Simulation summary

We ran HSE06 on hexagonal ScGa2 [#191] and found that its formation energy from the elements is -0.6 eV per atom.
We ran r2SCAN+SOC on hexagonal Zr3C2Si [#194] and found that its cell volume per atom is 15 Å3/atom.
When tetragonal BaCd2Sb [#99] is calculated with PBEsol, the near-Fermi-level density of states (DOS, window half-width ≈ 0.2 eV) is 0.494 states/eV per atom, the avg. Fermi velocity v_F is 4.489 10⁵ m/s, the VRH shear modulus G is 6.45 GPa, the Hill-averaged Young's modulus is 18.20 GPa, the C11 is 65.35 GPa and the C12 is 19.37 GPa.
We ran PET-MAD-S 1.6 (machine-learned potential) on tetragonal MgZrZn [#129] (+1.2% (001) biaxial strain) (remark: doubtful: it relaxed to a cell whose proportions differ from the given one's by over 8%) and found that its strain energy is 1.321 meV atom⁻¹ and its average in-plane stress (σ_xx + σ_yy)/2 (tensile > 0) is 0.884 GPa.
We ran SCAN+rVV10 on orthorhombic BaSrMg4Au2Ag2 [#38] and found that its formation energy from the elements is -0.5 eV per atom.
We ran GAM on CaTlO6Cl [P312] (remark: doubtful) and found that its average electronic part of the relative permittivity is 4.375 and its zero-frequency electronic refractive index (directional average) is 2.092.
We ran MS-PBEl on cubic BaSr [#221] and found that its cell volume per atom is 63 Å3/atom.
We ran PBEsol on α-CuInSe2 (uniaxial strain ∥ [110]: +1.6%) and found that its cell volume per atom is 24 Å3/atom. In the lab, unstrained CuInSe2 (I-42d) shows a volume of 24.30 Å³/atom (293 K, diffraction).
We ran AK13 on Cs3KAuI2Cl [Pm] (remark: doubtful) and found that its directional harmonic mean hole mass ⟨1/m_h*⟩⁻¹ is 3.097 mₑ.
When tetragonal Ni2VSi3 [#115] is calculated with AM05, the near-Fermi-level density of states (DOS, window half-width ≈ 0.4 eV) is 0.654 states/eV per atom.
We ran r²SCAN on wurtzite AlN [P63mc] (-2.4% biaxial strain in the (11-20) plane, other dimensions held) and found that its computed VBM–CBM gap is 5.3 eV. Experiment gives unstrained AlN (adamantine, P63mc) a band gap of 6.2 eV (300 K).
We ran r2SCAN+D3(BJ) on monoclinic YClIBr [#5] and found that its electron effective mass is 1.42 mₑ.
We ran r²SCAN on orthorhombic TaNi2Al [#71] and found that its near-Fermi-level density of states (DOS, window half-width ≈ 0.4 eV) is 0.582 states/eV per atom and its highest Γ-point phonon frequency of the simulation cell is 319.1 cm⁻¹.
We ran HSE06 on CrWCl4F2 [P-1] (remark: doubtful: it includes the strain energy of another functional's geometry) and found that its formation energy from the elements is -1.5 eV per atom.
When CuPt-ordered In2AsSb [#160] is calculated with r2SCAN+D4 (remark: doubtful: it includes the strain energy of another functional's geometry), the formation energy from the elements is -0.3 eV per atom.
We ran rSCAN on monoclinic ZrWO4 [#7] and found that its near-Fermi-level density of states (DOS, window half-width ≈ 0.4 eV) is 0.346 states/eV per atom.
When hexagonal SrPdAu4 [#187] is calculated with HISS+SOC, the computed VBM–CBM gap is 0.0 eV.
When tetragonal Rh2NiGe [#123] is calculated with PET-OMat-S (machine-learned potential), the incompressibility is 207 GPa.
When Mg3RuGa3Ge2 [P-62m] is calculated with r2SCAN+SOC, the computed VBM–CBM gap is 0.0 eV.
We ran r²SCAN on BaSrSe2O6 [R-3] (+1.5% uniaxial strain along [1-100]) (remark: without LO-TO splitting) and found that its ω_max(Γ) is 792 cm⁻¹.
When monoclinic Cu2ZnSnSe3Te [#8] (-2.4% (001) biaxial strain) is calculated with PBEsol, the wavenumber of the lowest-lying optical phonon at the Brillouin zone centre (negative if imaginary) is 52.45 cm⁻¹.
When cubic LiNi2Si [#225] is calculated with HSE06, the cell volume per atom is 10 Å3/atom.
When CsBH4 [F-43m] is calculated with SCAN0, the computed VBM–CBM gap is 7.8 eV.
When CdI2-type GeI2 [#164] (+0.75% (0001) biaxial strain) is calculated with r2SCAN+rVV10 (remark: without LO-TO splitting), the ω_max(Γ) is 172 cm⁻¹.
We ran AM05 on tetragonal LaCu2BiO2Se2 [#99] (remark: doubtful: the gap is so narrow that the bands may be inverted) and found that its electron effective mass is 0.17 mₑ.
When trigonal PNO [#145] is calculated with PBEsol (remark: without LO-TO splitting), the ω_max(Γ) is 1307 cm⁻¹.
We ran r²SCAN on ScTe [P63/mmc] (at 4.5 GPa) and found that its wavenumber of the lowest-lying optical phonon at the Brillouin zone centre (negative if imaginary) is 82.88 cm⁻¹.
When CsLiSnBr4Cl2 [C2] (-1% biaxial strain in the (001) plane) is calculated with HSE06, the cell volume per atom is 36 Å3/atom.
When hexagonal CuAg [#187] is calculated with r²SCAN, the near-Fermi-level density of states (DOS, window half-width ≈ 0.2 eV) is 0.295 states/eV per atom, the avg. Fermi velocity v_F is 11.64 10⁵ m/s, the orientationally averaged unscreened plasma frequency is 8.765 eV, the ω_p (basal plane) is 8.781 eV, the Drude plasma energy ħω_p along the c axis is 8.733 eV and the ⟨ρλ⟩ (orientational average) is 7.891 10⁻¹⁶ Ω m².
We ran PBEsol on tetragonal InGaSe2 [#140] (in the InGaTe2 lattice) (remark: without LO-TO splitting) and found that its ω_max(Γ) is 248 cm⁻¹.
When orthorhombic SrMgS4 [#23] is calculated with r²SCAN, the crystal density is 2.998 g/cm3, the average nearest-neighbor distance ⟨d_NN⟩ is 2.328 Å, the cell parameter a is 5.154 Å, the cell parameter along the b axis is 6.758 Å, the lattice parameter c is 7.638 Å and the average distance from the S site to its first coordination shell is 2.113 Å.
When orthorhombic InAl4P3As2 [#44] is calculated with rSCAN (remark: doubtful), the electron effective mass is 0.33 mₑ.